Q: What does PET-OMat-S (machine-learned potential) give for NaLi<sub>2</sub>P in Fm-3m (remark: without LO-TO splitting)?
A: The highest Γ-point phonon frequency is 339 1/cm.

Q: What does hybrid DFT (HSE06) give for Ni<sub>2</sub>P in Fm-3m (remark: without LO-TO splitting)?
A: The highest Γ-point phonon frequency is 361 1/cm.

In the lab, MoSe2 (bilayer, P63/mmc) shows a highest zone-centre phonon of 354 cm⁻¹ (few layers, 2 layers, 4 K, near-resonant Raman).
Q: What does GFN1-xTB (tight binding) give for 3R-MoSe<sub>2</sub> (remark: doubtful: it relaxed to a cell whose proportions differ from the given one's by over 8%; without LO-TO splitting)?
A: The highest Γ-point phonon frequency is 290 1/cm.

Task: estimate the PET-OMat-S (machine-learned potential) result for MoNbAl<sub>2</sub> in P4/mmm (remark: without LO-TO splitting).
Answer: highest Γ-point phonon frequency 327 1/cm

In the lab, BeSe (F-43m) shows a highest zone-centre phonon of 501 cm⁻¹ (film, Raman scattering).
Q: What does PET-OMAD-S+D3(BJ) (machine-learned potential) give for BeSe in P4/nmm (-1% uniaxial strain along [100]) (remark: without LO-TO splitting)?
A: The highest Γ-point phonon frequency is 626 1/cm.

Q: What does hybrid DFT (HSE06) give for RbVBr<sub>6</sub> in C2/m (keeping the CsVBr<sub>6</sub> lattice) (remark: without LO-TO splitting)?
A: The highest Γ-point phonon frequency is 250 1/cm.

Task: estimate the GAM result for RbAg<sub>2</sub>Cl<sub>3</sub> in Immm (remark: without LO-TO splitting).
Answer: highest Γ-point phonon frequency 185 1/cm

Task: estimate the r2SCAN+D3(BJ) result for BiPSe<sub>3</sub> in R3m (under 3 GPa pressure) (remark: without LO-TO splitting).
Answer: highest Γ-point phonon frequency 305 1/cm

Q: What does vdW-DF3-opt1 give for HfSe in I4<sub>1</sub>md (keeping the HfS lattice) (remark: without LO-TO splitting)?
A: The highest Γ-point phonon frequency is 279 1/cm.

Task: estimate the r2SCAN+D3(BJ) result for YPSe<sub>4</sub> in P-1 (under 1 GPa pressure) (remark: without LO-TO splitting).
Answer: highest Γ-point phonon frequency 477 1/cm

Task: estimate the DFT (r2SCAN) result for TiNiGa in P-62m (remark: without LO-TO splitting).
Answer: highest Γ-point phonon frequency 273 1/cm

Q: What does DFT (r2SCAN) give for Sr<sub>2</sub>ZrFeO<sub>6</sub> in Fm-3m (remark: without LO-TO splitting)?
A: The highest Γ-point phonon frequency is 799 1/cm.

Q: What does DFT (PBEsol) give for Mg2Zn3O5 in I-4m2 (remark: without LO-TO splitting)?
A: The highest Γ-point phonon frequency is 610 1/cm.

Q: What does DFT (r2SCAN) give for c-Zr3N4 in I-43d (+0.5% biaxial strain in the (110) plane) (remark: without LO-TO splitting)?
A: The highest Γ-point phonon frequency is 674 1/cm.

Q: What does PET-OMat-S+D3(BJ) (machine-learned potential) give for C2F6O3 in P-1 (at 3 GPa) (remark: without LO-TO splitting)?
A: The highest Γ-point phonon frequency is 1242 1/cm.

Task: estimate the DFT (r2SCAN) result for NaY<sub>2</sub>AgSe<sub>4</sub> in P2/m (remark: without LO-TO splitting).
Answer: highest Γ-point phonon frequency 219 1/cm